Simulation summary

With SCAN, we obtain for TiRh in P4/mmm (+4.5% shear strain between [100] and [001]) a DOS near E_F (about ±0.2 eV) of 1.048 states/eV per atom, a mean Fermi speed of 3.747 10⁵ m/s, an elastic strain energy of 4.962 meV/atom and a shearing stress of 2.616 GPa.

With GGA-PBEsol, we obtain for trigonal TaMoSi2C4 in P3m1, #156 (at 2 GPa) a volume of 11.6 Å3/atom.

With LDA, we obtain for hexagonal intermetallic PdAg3 in P63/mmc, #194 (remark: doubtful: it includes the strain energy of another functional's geometry) an E_form of 0.00 eV/atom.

Calculations on Sr4PbSeI2 in P2/m with SevenNet-0 (machine-learned potential) (remark: doubtful: it relaxed to a cell whose proportions differ from the given one's by over 8%) yield a volume of 38.9 Å3/atom.

With WC, we obtain for tetragonal Li3NbO4 (lithium orthoniobate) in I-42m, #121 a theoretical lowest direct bandgap of 5.297 eV.

With GGA-PBEsol, we obtain for LiAgSi2 in P-6m2 a volume of 29.9 Å3/atom.

With vdW-DF3-opt2, we obtain for CsMg3ZnPAs2 in Pmm2 (-1.5% biaxial strain in the (010) plane) a theoretical lowest direct bandgap of 0.894 eV.

Calculations on trigonal InAl3P3As in P3m1, #156 with SCAN+rVV10 yield an E_form of -0.57 eV/atom.

With LDA, we obtain for trigonal Zn6SSe4Te in P3m1, #156 a theoretical lowest direct bandgap of 0.452 eV.

With GGA-PBEsol, we obtain for orthorhombic LiMnPO in Pmma, #51 a magnetic moment per atom of 0.00 Bohr magnetons per atom.

Calculations on ZrNiGa in P-62m with MN15-L yield a DOS near E_F (about ±0.2 eV) of 0.417 states/eV per atom.

With r²SCAN, we obtain for rhombohedral CsBiSSe in R3m, #160 (-0.8% biaxial strain in the (0001) plane) an effective mass of electrons of 0.23 m₀.

With PET-MAD-S 1.6 (machine-learned potential), we obtain for rhombohedral V4WC4O in R-3m, #166 (remark: without LO-TO splitting) a highest Γ-point phonon frequency of 700 cm^-1.

Calculations on trigonal intermetallic Ti2V2Cu3 in P3m1, #156 with GGA-PBEsol yield an E_form of 0.01 eV/atom.

With LDA, we obtain for triclinic C9H8ClNO3 in P-1, #2 (at 6 GPa) an effective mass of electrons of 2.10 m₀.

Calculations on rhombohedral intermetallic MoNi3Ag4 in R3m, #160 with PET-OMat-S (machine-learned potential) yield a volume of 14.9 Å3/atom.

With HSE, we obtain for MgLa2O4 in Cmce an E_form of -3.33 eV/atom.

Calculations on SnSi3O8 in C2 with MACE-MPA-0+D3(BJ) (machine-learned potential) yield a bulk elastic modulus of 13 GPa.

With rVV10, we obtain for tetragonal Zr2Si (dizirconium silicide) in I4/mcm, #140 (-1.2% uniaxial strain along [110]) a DOS near E_F (about ±0.2 eV) of 0.547 states/eV per atom.

With GGA-PBEsol, we obtain for V2GaC in P63/mmc a DOS near E_F (about ±0.2 eV) of 0.564 states/eV per atom.

Calculations on cubic molybdenum rhenium iridium germanide MoReIrGe in F-43m, #216 with rev-vdW-DF2 yield a volume of 15.0 Å3/atom.

With PET-OMat-S (machine-learned potential), we obtain for tetragonal intermetallic Cu5Pd in P4/mmm, #123 an elastic constant C44 of 91.32 GPa, a ν_H of 0.367, a longitudinal sound velocity v_l (polycrystalline) of 4.648 km/s, an isotropic aggregate V_S of 2.128 km/s and a Debye temperature (elastic) of 308.1 K.

With LDA, we obtain for orthorhombic calcium nitride CaN6 in Fddd, #70 (-2.4% biaxial strain in the (100) plane) an effective mass of electrons of 0.81 m₀.

Calculations on tetragonal intermetallic RuNiAl2 in P4/mmm, #123 with r²SCAN (remark: without LO-TO splitting) yield a highest Γ-point phonon frequency of 392 cm^-1.

Calculations on L12 TiPt3 with MEAM (force field) yield a volume of 15.3 Å3/atom. In the lab, TiPt3 (Pm-3m) shows a volume of 14.80 Å³/atom (diffraction).

With TPSS, we obtain for hexagonal AgAlO2 (silver aluminate) in P63/mmc, #194 a median of the optical transition energies of 4.808 eV.

Calculations on trigonal thallium cobalt chromium oxide TlCoCrO6 in P312, #149 with SOGGA yield a volume of 10.7 Å3/atom.

With r²SCAN, we obtain for hexagonal platinum indium tin antimonide Pt6In2SnSb in P-6m2, #187 a theoretical band gap of 0.00 eV.

Calculations on K2CdSnI6 in R3 (-1% biaxial strain in the (0001) plane) with HSE yield a volume of 43.0 Å3/atom.

Calculations on rhombohedral intermetallic Pt2Ga5 in R-3m, #166 with HISS+SOC yield a theoretical band gap of 0.00 eV.

With AK13, we obtain for rhombohedral GaAl4P2As3 in R3m, #160 (+1.8% shear strain between [11-20] and [0001]) a directionally averaged hole effective mass (harmonic mean) of 0.344 m₀.

With r2SCAN0, we obtain for trigonal CaBAsO5 in P3121, #152 (on the lattice of CaBPO5) a theoretical band gap of 6.53 eV.